Computed values

Compound	Symmetry	Case	experiment	Functional	Volume per atom [Å³/atom]
common salt	-	-	volume = 21.99 Å³/atom (293 K, diffraction)	LDA	20.4
Lu	P63/mmc	-	volume = 29.50 Å³/atom (diffraction)	MACE-MPA-0 (machine-learned potential)	29.1
zincblende cadmium(II) selenide	-	4.5 GPa	CdSe (P63mc) at ambient pressure: volume = 28.05 Å³/atom (diffraction)	PBE	27.4
α-calcium difluoride	-	-	volume = 13.59 Å³/atom (diffraction)	PBE+D3	13.9
zincblende boron monophosphide	-	20 GPa	BP (F-43m) at ambient pressure: volume = 11.68 Å³/atom (diffraction)	PBEsol	10.5
SrRh2P2	I4/mmm	-	-	LDA	17.5
ScAlN$_{2}$	R3m	-	-	PBEsol	12.3
B2 PdCu	Pm-3m	-	volume = 13.34 Å³/atom (diffraction)	PET-OMAD-S (machine-learned potential)	13.0
zinc monoxide	-	(0001)-plane biaxial strain: -2.4%	unstrained ZnO (P63mc): volume = 11.80 Å³/atom (diffraction)	PBE	12.0
KNa$_{3}$Br$_{4}$	Pm-3m	-	-	r2SCAN+rVV10	28.2
LiZnP	F-43m	-0.5% uniaxial strain along [001]	unstrained LiZnP (F-43m): volume = 16.08 Å³/atom (diffraction)	PET-MAD-S 1.6 (machine-learned potential)	15.5
CaZnO$_{2}$	I4$_{1}$/amd	-	-	r²SCAN	11.9
2H-stannic sulfide	P-3m1	-	-	PET-OMat-S+D3(BJ) (machine-learned potential)	22.6
cubic argentous oxide	-	6 GPa	Ag2O (Pn-3m) at ambient pressure: volume = 17.50 Å³/atom (diffraction)	SevenNet-0 (machine-learned potential)	17.4
Sc$_{4}$AsP$_{3}$	Pm-3m	-	-	PBEsol	18.5
maldonite (Au$_{2}$Bi)	-	6 GPa	Au2Bi (Fd-3m) at ambient pressure: volume = 20.87 Å³/atom (diffraction)	PET-OMAD-S (machine-learned potential)	19.9
rocksalt lutetium monosulfide	-	-	volume = 19.21 Å³/atom (diffraction)	PBEsol+D3(BJ)	18.1
GeSSe	P3m1	uniaxial [0001] strain of -1%	-	PBE+D3(BJ)	20.6
VWSi	F-43m	-	-	LDA	16.2
Pt	Fm-3m	-2.4% uniaxial strain along [110]	unstrained Pt (Fm-3m): volume = 15.09 Å³/atom (diffraction)	PW91	15.6
Zr$_{3}$Sc	Pm-3m	-	-	PBEsol	22.3
PtAu	P4/mmm	-	-	LDA	15.7
B3 beryllium telluride	-	(001)-plane biaxial strain: -0.8%	-	LAK	23.1
titanium monoaluminide	I4$_{1}$/amd	-	-	LDA	15.5
Ta$_{2}$TiCN$_{2}$	P-6m2	-	-	PBEsol	10.5
boron subphosphide	R-3m	(0001)-plane biaxial strain: +2.4%	-	PBEsol	9.0
reidite (ZrSiO4)	I41/a	-	volume = 10.09 Å³/atom (diffraction)	PET-OMAD-S (machine-learned potential)	9.8
rutile ruthenium oxide	-	-	volume = 10.45 Å³/atom (diffraction)	PBE	10.6
Li2AuIn	F-43m	-	volume = 16.90 Å³/atom (diffraction)	PET-OMAD-S (machine-learned potential)	16.7
zincblende mercury(II) sulfide	-	-	volume = 25.05 Å³/atom (diffraction)	Stillinger-Weber (force field)	25.1
GaAlN$_{2}$	P4/mmm	5 GPa	-	PET-OMat-S (machine-learned potential)	8.9
HfSiC2	P-4m2	-	-	PET-OMat-S+D3(BJ) (machine-learned potential)	13.0